With HSE06@PBE, we obtain for ZrO2 (P42/nmc) a theoretical band gap of 6.12 eV. In experiments on it, the band gap is 5.8 eV (tetragonal).

Calculations on the (100) surface of TiAg (P4/nmm) (7.1 Å film) with optB86b-vdW yield a theoretical band gap of 0.00 eV.

Calculations on the (010) surface of NaLiS2 (C2/m) (9.2 Å film) with HSE06@PBE yield a theoretical band gap of 2.44 eV.

Calculations on a 2D form of MoO6W (Pm) (number of layers: 2) with rev-vdW-DF2 yield a theoretical band gap of 0.66 eV.

Calculations on a sheet of 2H-WS2 (P63/mmc) (2 layers) with HSE06@PBE yield a theoretical band gap of 1.97 eV. As measured, WS2 (P63/mmc) has an optical gap of 2.01 eV (nanostructure, 1 layer, photoluminescence).

With PBE+D2, we obtain for the (11-20) face of Al2AsSb (P3m1) (10.4 Å thick layer) a theoretical band gap of 1.05 eV.

Calculations on karrooite (MgTi2O5) (Cmcm) with LDA+U yield a theoretical band gap of 3.19 eV. As measured, it has a band gap of 3.6 eV (298 K).

With PBE0@PBE, we obtain for B1 strontium monoselenide a theoretical band gap of 3.86 eV. When SrSe (Fm-3m) is measured, the optical gap is 3.73 eV (NaCl type, 300 K, absorption edge).

With rVV10, we obtain for BiPd (P63/mmc) a theoretical band gap of 0.00 eV. In the lab, BiPd (orthorhombic, Cmc21) shows a band gap of 0 eV (a metal, no gap).

With hybrid DFT (HSE06), we obtain for the (11-20) face of BeCdHgSe3 (P3m1) (8.1 Å thick layer) a theoretical band gap of 2.20 eV.

Calculations on the (101) face of bismuth oxyselenide (Bi2O2Se) (I4/mmm) (3.7 Å thick layer) with HSE06@PBE yield a theoretical band gap of 2.37 eV.

With revPBE, we obtain for the (110) face of wakefieldite (yttrium vanadate) (10.1 Å thick layer) a theoretical band gap of 2.83 eV. In the lab, bulk YVO4 (I41/amd) shows an optical gap of 4.0 eV (absorption edge, approximate).

With optB88-vdW, we obtain for HfZrCSi (Pmc21) a theoretical band gap of 0.00 eV.

Calculations on the (010) face of GePd2Si (Pmc21) (12.3 Å thick layer) with DFT-PBE yield a theoretical band gap of 0.00 eV.

With DFT (LDA), we obtain for the (11-20) face of MnSb2Si (P3m1) (4.0 Å thick layer) (remark: doubtful: so small a gap may close between the k-points) a theoretical band gap of 0.04 eV.

With PBE+D3(BJ), we obtain for a 2D form of S2Se4Sn3 (C2/m) (number of layers: 2) a theoretical band gap of 0.91 eV.

With DFT-PBE, we obtain for the (0001) surface of alpha-Ga2O3 (R-3c) (4.5 Å film) a theoretical band gap of 2.43 eV. Experimentally, bulk Ga2O3 (α, corundum, R-3c) has a band gap of 5.1 eV.

Calculations on CdO6Sn4Zn (Cm) with DFT-PBEsol yield a theoretical band gap of 0.96 eV.

With HSE06@PBE, we obtain for the (110) surface of HfSnS4 (Imma) (5.2 Å film) a theoretical band gap of 2.12 eV.

Calculations on the (0001) face of corundum-type diindium trioxide (4.9 Å thick layer) with HSE06@PBE yield a theoretical band gap of 2.66 eV. As measured, bulk In2O3 (corundum (α), R-3c) has an optical gap of 3.7 eV.

Calculations on the (100) face of AlNO4 (I-4) (4.6 Å thick layer) with PBE+D3 yield a theoretical band gap of 3.02 eV.

Calculations on CMo3N3Ta (P3m1) with revPBE+SOC yield a theoretical band gap of 0.00 eV.

With r²SCAN+rVV10, we obtain for the (11-20) face of AgHg2InY4 (R-3m) (7.8 Å thick layer) a theoretical band gap of 0.00 eV.

With DFT-PBEsol, we obtain for the (11-20) surface of Ga2AsBi (R3m) (4.2 Å film) a theoretical band gap of 1.07 eV.

With DFT-PBE, we obtain for the (10-11) face of alpha-elemental bismuth (11.1 Å thick layer) a theoretical band gap of 0.00 eV. Experiment gives bulk Bi (R-3m) a smallest direct gap of 0.01 eV (0 K, L-point gap of a semimetal, indirect band overlap).

Calculations on a 2D form of GeSe2Sn (Pmc21) (number of layers: 2) with rev-vdW-DF2 yield a theoretical band gap of 0.76 eV.

Calculations on the (100) face of B19 PtTi (Pmma) (9.3 Å thick layer) with WC yield a theoretical band gap of 0.00 eV.

Calculations on Ag2BrI (R3m) with DFT-PBEsol yield a theoretical band gap of 0.89 eV.

Calculations on C5Si3Sn2 (P3m1) with DFT-PBE yield a theoretical band gap of 0.77 eV.

Calculations on a 2D form of HfS8TiZr2 with DFT (r2SCAN) yield a theoretical band gap of 1.14 eV.

Calculations on copper (Cu) (Fm-3m) with DFT-PBEsol yield a theoretical band gap of 0.00 eV. Measurements on it find a band gap of 0 eV (a metal, no gap).

Calculations on the (11-20) face of Sb2SiZn (R3m) (10.7 Å thick layer) with r²SCAN+SOC yield a theoretical band gap of 0.00 eV.